First-principles data

- InGaNSb [Pmm2]: optB88-vdW density of states within about 0.2 eV of the Fermi level 0.280 states/eV per atom, mean Fermi velocity 7.476 10⁵ m/s
- In4Te2SeS [P3m1]: PBE+D3(BJ) energy of formation -0.38 eV/atom
- CdSn$_4$S$_2$Te$_3$ [No. 107]: r2SCAN energy of formation -0.31 eV/atom
- Ge$_{15}$Si [No. 6], at 2 GPa: PBEsol volume 22.1 Å³/atom
- FeCoPd$_2$ [No. 225], on the lattice of FeCoNi2: PBEsol density of states within about 0.2 eV of the Fermi level 1.430 states/eV per atom, mean Fermi velocity 2.579 10⁵ m/s, spin polarisation near the Fermi level -52.70 %, largest spin moment on one atom 2.685 μB
- SnGeSi$_6$ [No. 8], Cm order with 67% unlike pairs: MS2 (remark: doubtful: it includes the strain energy of another functional's geometry) energy relative to the P-42m order -6.480 meV/atom
- PbZrN$_2$ [No. 156]: PBE+D3(BJ) volume 19.6 Å³/atom
- CuZnSe$_2$ [No. 160], +2% biaxial strain in the (0001) plane, other dimensions held: PBE density of states within about 0.2 eV of the Fermi level 0.566 states/eV per atom, mean Fermi velocity 3.989 10⁵ m/s, energy relative to the unstrained cell 7.432 meV/atom, mean in-plane stress, positive in tension 2.607 GPa
- cubic Na$_3$SbS$_4$: AM05 hole mass (harmonic mean over directions) 0.996 m_e
- CoCuAl$_5$ [No. 8], +0.5% biaxial strain in the (010) plane: LDA density of states within about 0.2 eV of the Fermi level 0.447 states/eV per atom
- W$_2$MoN$_3$ [No. 146], -1.6% biaxial strain in the (0001) plane: PET-MAD-S 1.6 (machine-learned potential) volume 11.7 Å³/atom
- LiPb [No. 43]: PET-MAD-S 1.6 (machine-learned potential) energy of formation -0.25 eV/atom; vs measured: LiPb (β-brass type, Pm-3m): formation enthalpy -61.2 kJ/mol, or -0.317 eV/atom (298 K)
- WMoN$_2$ [No. 25]: PBE (remark: without LO-TO splitting) top optical phonon 569 cm-1
- Cu$_2$NCl [No. 5]: LDA volume 13.5 Å³/atom
- Al$_7$Ga$_2$P$_3$As$_6$ [No. 8], -4.5% uniaxial strain along [100], other dimensions held: PET-OMAD-S (machine-learned potential) energy relative to the unstrained cell 19.08 meV/atom, uniaxial stress, positive in tension -6.305 GPa
- HfO2 [P42/nmc], +2% uniaxial strain along [001]: HSE06@PBE calculated band gap 6.46 eV; vs measured: unstrained HfO2 (P21/c): band gap 5.9 eV